Calculated properties

Within PBEsol, FeCoPtNi [Pm] (-1.5% uniaxial strain along [100]) is found to have a cell volume per atom of 11.9 Å³ per atom.

Within PW91, InNaO [No. 123] is found to have a cell volume per atom of 17.7 Å³ per atom.

Within vdW-DF, SiIn [No. 186] is found to have a cell volume per atom of 29.9 Å³ per atom.

AgCuAu2Sn2 [Immm] (+1.5% uniaxial strain along [001]) was studied in PBE, where its cell volume per atom equals 19.9 Å³ per atom.

W3Mo3B2P2 [Amm2] (+2% biaxial strain in the (001) plane) was studied in LDA, where its cell volume per atom equals 12.7 Å³ per atom.

Within PBE+D3(BJ), PbSiP<sub>2</sub> [No. 160] is found to have a cell volume per atom of 25.4 Å³ per atom.

Within LDA, SnC [No. 186] is found to have a cell volume per atom of 15.6 Å³ per atom.

AuTlCl4 [C2/m] was studied in PBE+D3(BJ), where its cell volume per atom equals 26.6 Å³ per atom. Measurements on AuTlCl4 (C2/c) find a volume of 28.26 Å³/atom (diffraction).

TiSn<sub>3</sub>S<sub>4</sub>Se<sub>4</sub> [No. 156] (uniaxial strain ε = -2% along [0001]) was studied in PBE+D3(BJ), where its cell volume per atom equals 22.7 Å³ per atom.

Within PET-OMat-S (machine-learned potential), Ru<sub>2</sub>NiAg [No. 166] is found to have a cell volume per atom of 14.0 Å³ per atom.

Ge<sub>2</sub>SeTe [No. 8] (Cm-ordered, unlike-pair fraction 39%) was studied in PBEsol, where its cell volume per atom equals 23.9 Å³ per atom.

ZrTaSi<sub>2</sub> [No. 25] (at 2.5 gigapascals) was studied in r2SCAN, where its cell volume per atom equals 16.5 Å³ per atom.

Within PBE, Zr3TiO6Se2 [Pm] (at 6 GPa) is found to have a cell volume per atom of 14.5 Å³ per atom.

In2Ga2SeTe3 [Fmm2] (-1.5% biaxial strain in the (001) plane) was studied in PBE, where its cell volume per atom equals 30.0 Å³ per atom.

Co3NiSi8 [R-3m] (-3% uniaxial strain along [1-100]) was studied in LDA, where its cell volume per atom equals 12.1 Å³ per atom.

Within PBEsol, GaAlO3 [R32] (-1% biaxial strain in the (0001) plane) is found to have a cell volume per atom of 9.0 Å³ per atom.

HfCoNiSi2 [I-4m2] (+1.5% biaxial strain in the (100) plane) was studied in PBEsol, where its cell volume per atom equals 13.3 Å³ per atom.

ZrTa<sub>2</sub>MoSi<sub>8</sub> [No. 21] was studied in PBE, where its cell volume per atom equals 14.9 Å³ per atom.

Hg2STe [R-3m] (at 3 GPa) was studied in PBEsol, where its cell volume per atom equals 22.8 Å³ per atom.

MgCl<sub>2</sub> [No. 72] was studied in PBE+D3(BJ), where its cell volume per atom equals 25.5 Å³ per atom. In experiments on MgCl2 (P-3m1), the volume is 22.68 Å³/atom (diffraction).

Zr<sub>3</sub>TiS<sub>4</sub>Se<sub>4</sub> [No. 156] was studied in PET-MAD-S 1.6+D3(BJ) (machine-learned potential), where its cell volume per atom equals 23.1 Å³ per atom.

Within PBEsol, Ta<sub>3</sub>Nb<sub>3</sub>C<sub>2</sub>N [No. 143] is found to have a cell volume per atom of 13.5 Å³ per atom.

Within PET-OMat-S (machine-learned potential), Ti<sub>2</sub>NbTa<sub>2</sub>C<sub>5</sub> [No. 160] is found to have a cell volume per atom of 10.9 Å³ per atom.

Within LDA, B2 WMo [Pm-3m] is found to have a cell volume per atom of 15.2 Å³ per atom.